Simulation summary

Within PET-OMat-S (machine-learned potential), TaNbMo2C2 (space group P3m1) is found to have a compression modulus of 241 GPa.

Within PBEsol, Rb2TaNbO6 (space group P4/mmm) is found to have a compression modulus of 194 GPa.

Within SevenNet-0 (machine-learned potential), TiMoSi (space group P-62m) is found to have a compression modulus of 168 GPa.

GaAlAs2 (space group P3m1) was studied in LDA, where its compression modulus equals 74 GPa.

Within PBEsol, Al2NP (space group P3m1) is found to have a compression modulus of 112 GPa.

C15 ZrMo2 was studied in PET-OMat-S (machine-learned potential), where its compression modulus equals 183 GPa. Experimentally, it has a bulk modulus of 200.4 GPa (C15, sample with 5% Mo second phase, 0.7% porosity, ultrasonic velocities).

Within PBEsol, In3GaAs3Bi (space group Amm2) is found to have a compression modulus of 49 GPa.

PbSiO3 (space group Cmcm) was studied in MACE-MPA-0+D3(BJ) (machine-learned potential), where its compression modulus equals 123 GPa. When PbSiO3 (P2/c) is measured, the bulk modulus is 52 GPa (synchrotron X-ray diffraction in a diamond anvil cell with helium).

BAlP2 (space group P3m1) was studied in PBEsol, where its compression modulus equals 108 GPa.

Within PET-OMat-S (machine-learned potential), ScMg3 (space group Pm-3m) is found to have a compression modulus of 41 GPa.

ScFeAl2O6 (space group P-3m1) was studied in PET-OMat-S (machine-learned potential) (remark: not the ground state), where its compression modulus equals 193 GPa.

Within PET-OMAD-S (machine-learned potential), InP (space group P63/mmc) is found to have a compression modulus of 76 GPa. In experiments on InP (F-43m), the bulk modulus is 72.47 GPa.

Within PBEsol, AgSrAs (space group P42/mmc) is found to have a compression modulus of 40 GPa.

ZnSc2GeO6 (space group P-6m2) was studied in MACE-MPA-0 (machine-learned potential), where its compression modulus equals 134 GPa.

Within GFN1-xTB (tight binding), SiGe (space group P63/mmc) is found to have a compression modulus of 105 GPa.

GaNO4 (space group I-4) (on the lattice of AlNO4) was studied in PBEsol, where its compression modulus equals 57 GPa.